Simulation summary

crystal & symmetry & system & method & remark & result & observed \\
\hline
Al$_4$AsSb$_3$ & R3m & - & DFT (PBE) & - & reciprocal of the direction-averaged inverse hole effective mass 0.168 m_e & - \\
indium gallium zinc oxide & R3m & -1% axial strain in the [0001] direction & DFT (PBEsol) & - & volume 11.7 A^3/atom & - \\
yttrium sesquioxide & P$\bar{3}$m1 & lattice fixed to that of La$_2$O$_3$ & AM05 & - & theoretical minimum direct band gap 3.337 eV & unstrained Y2O3 (Ia-3): band gap 5.6 eV (approximate value) \\
Cd$_4$Se$_3$Te & P3m1 & - & DFT (r2SCAN) & - & volume 30.4 A^3/atom & - \\
SiGe$_5$P$_8$ & Pm & - & LAK & doubtful: the gap is so narrow that the bands may be inverted & reciprocal of the direction-averaged inverse hole effective mass 0.656 m_e & - \\
V$_3$Sb$_2$ & R$\bar{3}$m & under biaxial strain of -1% in the (0001) plane & DFT (r2SCAN) & - & relative change in the (0001) interplanar spacing 0.520 % & - \\
AlSb & F-43m & on the lattice of GaSb & hybrid DFT (HSE06) & - & theoretical energy gap 1.73 eV & unstrained AlSb (F-43m): band gap 1.6 eV \\
cubic perovskite NbSrO$_3$ & Pm$\bar{3}$m & +2% axial strain in the [001] direction & DFT (PBEsol) & - & volumetric mass density 5.808 g/cm³; avg. NN distance r$_{NN}$ 2.173 Å; shortest Nb–X distance (X in the first shell) 1.998 Å; maximum distance from Nb to its first-shell neighbors 2.047 Å; mean transverse normal strain -0.432 % & - \\
In3AlAs4 & P3m1 & - & PW91 & doubtful: the gap is so narrow that the bands may be crossed or inverted & theoretical minimum direct band gap 0.062 eV & - \\
D022 titanium trialuminide & I4/mmm & - & DFT (LDA) & - & volume 15.2 A^3/atom & - \\
GaScO3 & R3c & +1.6% uniaxial strain along [11-20] & DFT (PBE) & - & conduction-band effective mass 0.47 m_e & - \\
cubic SrTiO3 & Pm-3m & - & LDA (VWN) & - & theoretical energy gap 1.73 eV & band gap 3.2 eV (bulk) \\
HfGe$_2$Si$_3$N$_8$ & C2 & - & DFT (PBEsol) & - & conduction-band effective mass 0.44 m_e & - \\
Hf$_2$BiNaO$_6$ & I$\bar{4}$2m & - & MACE-MPA-0 (machine-learned potential) & - & volume 13.5 A^3/atom & - \\
AgLaO$_2$ & R$\bar{3}$m & -1% axial strain in the [0001] direction & DFT (PBEsol) & without LO-TO splitting & highest phonon wavenumber at q = 0 (without LO–TO splitting) 589 1/cm & - \\
VNbN$_2$ & Pmm2 & +2.25% biaxial strain parallel to (001), zero out-of-plane strain & DFT (PBEsol) & - & N(E) within ~0.2 eV of E$_F$ 0.132 states/eV per atom; strain energy 24.52 meV atom⁻¹; mean in-plane normal stress in the tension-positive convention 17.37 GPa & - \\